Computed values

CuAlCl4 (cuprous aluminum chloride) in P2/m, no. 10 | PBE+D4 (remark: doubtful) | hole effective mass m_h* harmonically averaged over directions 4.331 m₀
MnSi in P63/mmc, started as wurtzite | GGA-PBEsol | density of states N(E) averaged over approximately E_F ± 0.2 eV 0.958 states/eV per atom | Fermi velocity averaged over the Fermi surface 3.018 10⁵ m/s | spin polarisation near the Fermi level -15.27 % | largest local magnetic moment (spin contribution) 2.098 μ_B | total energy with respect to the P213 structure 860.0 meV/atom; vs expt.: MnSi (B20, P213): ordered moment 0.4 μB (for Mn, approximate, helical ordered state)
Cd5S2SeTe2 in R3m, no. 160, -0.75% axial strain in the [0001] direction | Stillinger-Weber (force field) | wavenumber of the lowest-lying optical phonon at the Brillouin zone centre (negative if imaginary) 36.24 cm^-1
MgS (magnesium sulphide) in P63mc, no. 186 | GGA-PBEsol | density 2.074 g/cm3 | average nearest-neighbor distance ⟨d_NN⟩ 2.446 Å | unit cell dimension a 4.003 Å | c 26.02 Å | average Mg-site bond length (4 nearest neighbors) 2.447 Å; vs expt.: MgS (cubic, Fm-3m): density 2.68 g/cm³ (298 K)
cubic perovskite caesium cadmium fluoride | GGA-PBEsol | bulk modulus K 64 GPa; vs expt.: bulk modulus 63.31 GPa (perovskite (cubic), 298 K, adiabatic, ultrasonic pulse)
FeF2 (ferrous fluoride) in P42/mnm, no. 136 | GGA-PBEsol (remark: not the ground state) | density 4.444 g/cm3 | average nearest-neighbor distance ⟨d_NN⟩ 2.012 Å | unit cell dimension a 5.008 Å | c 2.796 Å | average Fe-site bond length (6 nearest neighbors) 2.052 Å; vs expt.: density 4.28 g/cm³ (rutile), a = 4.697, c = 3.309 Å (diffraction)
HfO2 (hafnium dioxide) in P42/nmc, no. 137, biaxially strained by +3% in the (001) plane | rSCAN | average volume per atom 11 A^3/atom; vs expt.: unstrained HfO2 (P21/c): volume 11.53 Å³/atom (diffraction)
Cu2ClF in P4/mmm, no. 123 | r²SCAN (remark: doubtful) | average nearest-neighbor distance ⟨d_NN⟩ 2.233 Å
SrCaTa2O6 in P4/mmm, no. 123 | SevenNet-l3i5 (machine-learned potential) | wavenumber of the lowest-lying optical phonon at the Brillouin zone centre (negative if imaginary) -130.2 cm^-1
LiZnN (lithium zinc nitride) in P4/nmm, no. 129 | HSE | calculated VBM–CBM gap 2.0 eV; vs expt.: LiZnN (F-43m): band gap 1.91 eV (at an unstated temperature)
In2Al2AsSb3 in Pmm2, no. 25 | SevenNet-l3i5 (machine-learned potential) (remark: without LO-TO splitting) | highest Γ-point phonon frequency 290 cm^-1
CdCuH2F2 in Cmmm, no. 65 | r²SCAN+rVV10 | density of states N(E) averaged over approximately E_F ± 0.2 eV 0.238 states/eV per atom
anatase titania, pressurized to 6 GPa | GW (G0W0 from PBE) | calculated smallest direct gap 4.001 eV; vs expt.: TiO2 (anatase, I41/amd) at ambient pressure: smallest direct gap 3.5 eV
AlSb (aluminium antimonide) in F-43m, no. 216, pressurized to 1.5 GPa | PET-OMat-S (machine-learned potential) (remark: without LO-TO splitting) | highest Γ-point phonon frequency 315 cm^-1; vs expt.: AlSb (F-43m) at ambient pressure: highest zone-centre phonon 319 cm⁻¹ (infrared reststrahlen reflectivity)
Si3Ge3P8 in Pm, no. 6 | GGA-PBE | density 2.960 g/cm3 | average nearest-neighbor distance ⟨d_NN⟩ 2.280 Å | unit cell dimension a 9.788 Å | lattice parameter b 3.660 Å | c 9.827 Å | lattice parameter β (conventional cell) 118.8 degrees
Cd2As3I in C2/c, no. 15, ε_biax = +4.5% in the (001) plane, all other strains zero | GGA-PBEsol | hole effective mass m_h* harmonically averaged over directions 0.463 m₀ | average in-plane stress (tensile positive) 3.787 GPa
MgCdZn8Se10 in P3m1 | HSE06@PBE | calculated smallest direct gap 1.872 eV
MgZnAl4O8 in Cm, no. 8, biaxially strained by +0.75% in the (001) plane | rigid-ion Morse (force field) | strain energy 0.649 meV/atom | average in-plane stress (tensile positive) 1.446 GPa
Cr2NF in R-3m | MACE-MPA-0 (machine-learned potential) | average volume per atom 15 A^3/atom
CsGeBrI2 in P4/mmm, no. 123 | GGA-PBEsol | bulk modulus K 23 GPa
SrFeCO2 in P4/mmm, no. 123, -1.5% axial strain in the [001] direction | PW91+U | calculated VBM–CBM gap 0.0 eV
rock-salt hafnium monocarbide in Fm-3m, no. 225 | GGA-PBEsol (remark: without LO-TO splitting) | highest Γ-point phonon frequency 456 cm^-1
TiReS4 in P-6m2, on the lattice of WReS4 | r²SCAN | net magnetic moment μ 0.1 μB/atom
LiHf5 in P-62m | r²SCAN | density of states N(E) averaged over approximately E_F ± 0.2 eV 1.068 states/eV per atom